Calculated properties

VCo3 (P63/mmc) by revPBE → formation enthalpy -0.2 eV atom⁻¹
hexagonal La2O3 (P-3m1) by LDA → formation enthalpy -3.7 eV atom⁻¹; vs measured: formation enthalpy = -1793.7 kJ/mol (A-type, 298 K)
B2 ScRu (Pm-3m), r2SCAN-optimized structure by RPA → formation enthalpy -0.5 eV atom⁻¹; vs measured: formation enthalpy = -0.461 eV per atom (give or take 0.023, by direct synthesis calorimetry)
Tl2Hg3S4 (C2/c) by vdW-DF-cx → formation enthalpy -0.2 eV atom⁻¹
BiSeI (Pnma) by vdW-DF-cx → formation enthalpy -0.4 eV atom⁻¹; vs measured: formation enthalpy = -103 kJ/mol (at 298 K, by electromotive force measurements)
α-Sn (Fd-3m) by vdW-DF2 → G (polycrystalline average) 15.3 GPa, polycrystalline Young's modulus E 38.6 GPa, isotropic Poisson's ratio 0.259, second-order elastic constant C11 41.2 GPa, second-order elastic constant C12 19.5 GPa, second-order elastic constant C13 19.5 GPa; vs measured: C11 = 69 GPa (semiconducting form), C12 = 29.3 GPa (inelastic neutron scattering); Sn (body-centred tetragonal, I41/amd): shear modulus = 19 GPa; Sn (tetragonal, I41/amd): Poisson's ratio = 0.33 (298 K); Sn (β (tetragonal), I41/amd): Young's modulus = 44 GPa
vulcanite CuTe (Pmmn) by OFR2 → volume per atom 23 Å^3/atom; vs measured: volume = 21.37 Å³/atom (diffraction)
B3 AlP, r2SCAN-optimized structure by B3LYP → theoretical energy band gap 3.0 eV; vs measured: band gap = 2.41 eV (zincblende, 300 K, indirect)
A15 V3Sn (Pm-3n) by revPBE → volume per atom 16 Å^3/atom; vs measured: volume = 15.39 Å³/atom (diffraction)
Li2In2SiSe6 (Cc), cell and ions relaxed in r2SCAN+rVV10 by evGW0 → theoretical minimum direct band gap 3.16 eV; vs measured: optical gap = 2.54 eV (at an unstated temperature)
CsNbB2O6 (Pmn21) by r2SCAN+rVV10 → lattice parameter a 7.555 Å, b 3.962 Å, c-axis lattice parameter 9.680 Å; vs measured: a = 7.527, b = 3.988, c = 9.717 Å (diffraction, on the paper's own axes)
Tl2CeP2S7 (P21/c) by r2SCAN+D4 → theoretical minimum direct band gap 0.94 eV